Simulation summary

PET-OMAD-S (machine-learned potential) run on BiCaKI6 [No. 149], (11-20) facet, d_slab = 11.8 Å finished: γ_surf = 0.2 J m-2
vdW-DF-C09 run on InTi3S6 [No. 164], S_{i}^0, cell size N_atoms = 30 (remark: doubtful: the cells may differ in a second way, such as a distortion that only some of them made, so their differences needn't come from the stated change) finished: DOS near E_F (about ±0.4 eV) = 0.363 states/eV per atom
rVV10 run on SnGeSb4Te8 [Pm], sheet, 1 layer (remark: doubtful) finished: conduction band minimum below the vacuum level = 5.1 eV
r2SCAN run on In2Sc4O [No. 139], (001) facet, d_slab = 22.6 Å finished: workfunction = 3.6 eV
r2SCAN run on Ti2CAs [No. 166], Nb_{Ti}, 1 in every 14 substituted finished: substitution energy E_sub = 0.6 eV
PBEsol run on Pt2AgS4 [I41/amd], Cl substituting for S, 1 in 16 finished: DOS near E_F (about ±0.4 eV) = 0.323 states/eV per atom
r2SCAN run on cesium hexabromotungstate(IV) [No. 225] finished: lattice parameter along the a axis = 10.77 Å, volumetric mass density = 4.942 g cm⁻³, mean nearest-neighbour distance = 2.819 Å, smallest interatomic separation = 2.536 Å; vs lab value: a = 10.733 Å (diffraction)
PBEsol run on RuFeLaGe2 [No. 119], Va_{Ru}^0, cell size N_atoms = 25 finished: DOS near E_F (about ±0.4 eV) = 0.814 states/eV per atom, near-E_F spin polarization = -17.47 %, net spin magnetic moment per cell = 2.015 μB, highest spin magnetic moment among all atomic sites = 0.667 μB
PBEsol run on FeMn3B4 [No. 6], Cr_{Fe}, 1 in every 4 substituted finished: substitution energy E_sub = 0.2 eV
TM run on Pt2CoFe9 [No. 123] finished: DOS near E_F (about ±0.4 eV) = 0.680 states/eV per atom, near-E_F spin polarization = -44.27 %, highest spin magnetic moment among all atomic sites = 2.820 μB
PET-OMat-S (machine-learned potential) run on NiNb5 [No. 65] finished: compression modulus = 178 GPa
LDA+U run on strontium nickelate [No. 186] finished: effective mass of electrons = 1.67 m_0
HSE06 run on Pt2AgZn2 [P4/mbm], (101) surface, 10.5 Å film finished: workfunction = 4.3 eV
r2SCAN run on Cu3K2Ge5O14 [No. 2], Va_{O}^0 (site 6 of 7), cell size N_atoms = 48 finished: mean outward NN displacement Δr around the defect = -0.177 Å, maximum atomic displacement in the host lattice = 0.640 Å
LDA run on ordered PtS0.75Se1.25 [No. 6], 2D form, 1-layer finished: computed E_g = 1.4 eV
r2SCAN run on HgNaRbF6 [No. 149] (remark: doubtful: the cell's symmetry or starting geometry may have kept it from a lower structure) finished: DOS near E_F (about ±0.2 eV) = 1.223 states/eV per atom
PBEsol run on Mg4RhAu2Ag [R-3m], neutral Rh-on-Mg antisite (next to 3 Ag, 4 Au, 6 Mg and 1 Rh), 32-atom cell, from the pure elements (remark: doubtful) finished: ΔE_f = 1.3 eV
r2SCAN run on Zn2CdTe3 [No. 9], Cu_{Cd}, 1 in every 6 substituted finished: substitution energy E_sub = 1.4 eV
HSE06 run on Fr2Se3 [No. 9], He_{i}^0, in the selenium-rich limit, using a cell of 30 atoms (remark: doubtful: it includes the strain energy of another functional's geometry) finished: ΔE_f = 0.3 eV
r2SCAN run on CrTi2HfC4 [No. 2] finished: DOS near E_F (about ±0.4 eV) = 0.290 states/eV per atom, near-E_F spin polarization = 53.09 %, highest spin magnetic moment among all atomic sites = 1.986 μB
r²SCAN+rVV10 run on Ir7Mn4Ge6 [No. 229], Fe_{Mn}, 1 in every 8 substituted (remark: not the ground state; doubtful: it includes the strain energy of another functional's geometry) finished: substitution energy E_sub = 1.4 eV
LDA run on Ti2Ge [No. 189], (10-10) facet, d_slab = 11.9 Å finished: DOS near E_F (about ±0.2 eV) = 1.057 states/eV per atom
HSE06 run on LiNbO3-type magnesium metatitanate, (11-20) facet, d_slab = 5.1 Å finished: mean nearest-neighbour distance = 1.844 Å, height difference between the highest and lowest nuclei in the film = 4.229 Å, smallest interatomic separation = 1.715 Å
rVV10 run on Mn2VSe3 [No. 6], Cr_{Mn} (8-fold site), 1 in every 8 substituted (remark: doubtful: the moment doesn't fit the electron count, so bands are partly filled on this k-mesh) finished: computed E_gap (HOMO-LUMO) = 0.000 eV
r2SCAN run on Pb2HfNbO6 [I4mm], neutral Nb-on-Pb antisite, 30-atom cell, from the pure elements finished: ΔE_f = 0.6 eV
HSE06 run on SnPbSe2 [No. 129], (100) facet, d_slab = 4.4 Å finished: conduction band minimum below the vacuum level = 3.2 eV
PET-OMAD-S (machine-learned potential) run on TaNb7N12 [Pm] (remark: doubtful: the cells may differ in a second way, such as a distortion that only some of them made, so their differences needn't come from the stated change) finished: ΔE_mix vs. Pnma Ta2N3 and Pnma Nb2N3 = -1.025 meV atom⁻¹
PBEsol run on Cu3MnSc4 [No. 47] finished: DOS near E_F (about ±0.4 eV) = 0.993 states/eV per atom, near-E_F spin polarization = -27.44 %, highest spin magnetic moment among all atomic sites = 1.516 μB
PBEsol run on AlGa3Ba [No. 107], (100) facet, d_slab = 9.1 Å finished: workfunction = 3.6 eV
HSE06 run on Ga4ZnMgO8 [No. 160], Ga_{Mg}^0, 56 atoms per supercell, pure elements as reference (remark: doubtful: it includes the strain energy of another functional's geometry) finished: ΔE_f = 3.5 eV
r²SCAN+SOC run on TaNb4 [I4/m] finished: DOS near E_F (about ±0.4 eV) = 1.364 states/eV per atom
HSE06 run on Ti8C4O3 [No. 12] finished: DOS near E_F (about ±0.4 eV) = 0.318 states/eV per atom